DFT results

| crystal | symmetry | theory | remark | result | lab value |
|---|---|---|---|---|---|
| ilmenite AgSbO3 | - | r2SCAN+U | - | computed minimum vertical gap between the valence and conduction bands 0.70 eV | AgSbO3 (Fd-3m): band gap = 2.3 eV (powder, spectroscopic ellipsometry) |
| LiPdS | P4/nmm | r2SCAN | the magnetic order is undecided | highest magnetic moment on any atom 0.55 Bohr magnetons; magnetisation μ_0M 0.00 T; magnitude of the spin polarization at the Fermi level 0.0 %; ferromagnetic stabilization energy relative to the lowest competing magnetic order -2.5 meV per magnetic atom | - |
| BaCrSe3 | P63/mmc | r2SCAN+rVV10 | - | mass per unit volume 5.73 g/cm3; E_compound − E_competing phases 62 meV per atom; cohesive energy E_c 4.15 eV atom⁻¹; DOS at the Fermi level 0.92 per eV per atom | - |
| LuCu3ZnS4 | Pmc21 | r2SCAN | - | mass per unit volume 5.83 g/cm3; E_compound − E_competing phases 52 meV per atom; cohesive energy E_c 4.19 eV atom⁻¹ | - |